First-principles data

| Compound | Symmetry | Case | Theory | Result | measured |
|---|---|---|---|---|---|
| Ge2SeS | P2_1/m, No. 11 | - | r2SCAN | average volume per atom 23.0 A^3/atom | - |
| CrOsO4 | I4_1md, No. 109 | - | r2SCAN+U | current spin polarization along the optimal direction 73 %; maximum altermagnetic spin splitting 0.75 eV; avg. altermagnetic splitting ΔE_avg 0.148 eV; energy of the lowest non-altermagnetic order relative to the lowest altermagnetic order 21.3 meV per magnetic atom | - |
| GdHfTeI5 | P2/m, No. 10 | - | r2SCAN | average volume per atom 42.8 A^3/atom | - |
| KNd2NiO5 | P2_1/c, No. 14 | - | r2SCAN+U | average volume per atom 14.2 A^3/atom | - |
| Mn3SiN4 | P2_1, No. 4 | - | r2SCAN | total magnetic moment per atom 0.00 μB/atom | - |
| YOF (yttrium oxyfluoride) | P2_1/c, No. 14 | spin-restricted | r2SCANh | calculated smallest direct band-gap energy Eg,dir 6.58 eV; density ρ 4.86 g cm⁻³ | YOF (R-3m): band gap 7.2 eV (powder); YOF (phase not stated): density 5.18 g/cm³ |
| SrCaSb | Pnma, No. 62 | - | r2SCAN+rVV10 | maximum local magnetic moment 0.20 Bohr magnetons; saturation magnetisation μ_0M_s 0.12 T; absolute spin polarisation at the Fermi level 97 %; energy gain of the FM state over the most stable alternative spin configuration 5 meV per magnetic atom | - |
| Cs3IO5 | Cmcm, No. 63 | - | r2SCAN | total magnetic moment per atom 0.00 μB/atom | - |